Calculated properties

formula & symmetry & case & expt. & theory & remark & highest zone-center phonon frequency [cm-1] \\
\hline
Mo1 S1 Se3 V1 & P3m1, trigonal & on the lattice of TaMoSSe3 & - & rVV10 & without LO-TO splitting & 392 \\
TaBrCl & P3m1 & - & - & r2SCAN+D3(BJ) & doubtful: the cells may be in different spin or electronic states, so their differences needn't come from the stated change; without LO-TO splitting & 283 \\
LaAuAs & I4$_{1}$md & - & - & SevenNet-l3i5 (machine-learned potential) & without LO-TO splitting & 162 \\
Rb5CuSbAs & R3m & - & - & PET-MAD-S 1.6 (machine-learned potential) & without LO-TO splitting & 253 \\
NiSi (nickel monosilicide) & P2$_{1}$3 & cell parameters taken from NiGe & NiSi (Pnma): highest zone-centre phonon = 398 cm⁻¹ (film, Raman scattering at room temperature) & DFT (PBEsol) & without LO-TO splitting & 305 \\
Y2H2SeS3 & Pm & - & - & rVV10 & without LO-TO splitting & 2534 \\
InSbS$_{3}$ & Pmn2$_{1}$ & cell parameters taken from BiSbS$_{3}$ & - & r2SCAN+D3(BJ) & doubtful: a control may not isolate what it is meant to, or may not be quite as described; without LO-TO splitting & 353 \\
ScFeO3 & Amm2 & - & - & CHGNet 0.3.0 (machine-learned potential) & not the ground state; without LO-TO splitting & 569 \\
In3AlPSb3 & Amm2 & - & - & r2SCAN meta-GGA & without LO-TO splitting & 324 \\
WRu$_{2}$Cu & Cmcm & - & - & MACE-MPA-0 (machine-learned potential) & without LO-TO splitting & 235 \\
epsilon-Cu3Sn & Pmmn & -3.6% biaxial strain in the (010) plane, other dimensions held & - & DFT (PBEsol) & without LO-TO splitting & 272 \\
V$_{5}$Ni & Cmmm & at p = 3 GPa & - & PET-OMat-S (machine-learned potential) & without LO-TO splitting & 299 \\
KCu2VO4 & I-42m & - & - & HSE06 hybrid DFT & without LO-TO splitting & 804 \\
MgAsO$_{3}$ & R$\bar{3}$ & - & - & DFT (PBEsol) & without LO-TO splitting & 659 \\
CaNiCu2 & R3m & - & - & DFT (PBEsol) & without LO-TO splitting & 273 \\
Pb$_{4}$CdSTe$_{4}$ & R$\bar{3}$m & at p = 6 GPa & - & CHGNet 0.3.0 (machine-learned potential) & without LO-TO splitting & 167 \\
Ti$_{2}$FeB$_{6}$ & R$\bar{3}$m & - & - & HSE06 hybrid DFT & without LO-TO splitting & 923 \\
Na$_{2}$SrSnTe$_{4}$ & I$\bar{4}$2m & - & - & HSE12s & without LO-TO splitting & 192 \\
Ni$_{2}$PtMn & P4/mmm & - & - & MACE-MPA-0 (machine-learned potential) & without LO-TO splitting & 247 \\
CdIn2SiO6 & R3 & - & - & DFT (PBEsol) & without LO-TO splitting & 679 \\
CsTe & Pbam & - & - & DFT (PBEsol) & without LO-TO splitting & 170 \\
LuAl$_{2}$Ga$_{2}$N$_{5}$ & R3m & - & - & DFT (PBEsol) & without LO-TO splitting & 767 \\
ZnIn2GeN4 & I-42m & - & - & DFT (PBEsol) & without LO-TO splitting & 678 \\
Sr$_{2}$ScSbO$_{6}$ & R$\bar{3}$ & - & - & LC-ωPBE & without LO-TO splitting & 834 \\
CrB-type YGe & - & -1.6% biaxial strain parallel to (001) & - & PET-OMAD-S (machine-learned potential) & without LO-TO splitting & 213 \\
Ga$_{2}$NP & R3m & +1.5% biaxial strain parallel to (0001) & - & DFT (PBEsol) & without LO-TO splitting & 614 \\
HgZnSe2 & R3m & - & - & DFT (PBEsol) & without LO-TO splitting & 221 \\
ScNbMoGa & P4mm & +1% biaxial strain in the (110) plane, other dimensions held & - & DFT (PBEsol) & without LO-TO splitting & 261 \\
ordered Rb$_{0.5}$K$_{0.5}$Br & Fm$\bar{3}$m & cell parameters taken from RbKCl$_{2}$ & - & r2SCAN meta-GGA & without LO-TO splitting & 123 \\
AgCuZnSiSe4 & I-4 & - & - & SOGGA11 & without LO-TO splitting & 402 \\
LuAl2Si2 & P-3m1 & -1.6% biaxial strain in the (0001) plane & - & r2SCAN meta-GGA & without LO-TO splitting & 405 \\
Pd$_{3}$In & Pm$\bar{3}$m & -1% [001] uniaxial strain & - & DFT (PBEsol) & without LO-TO splitting & 206 \\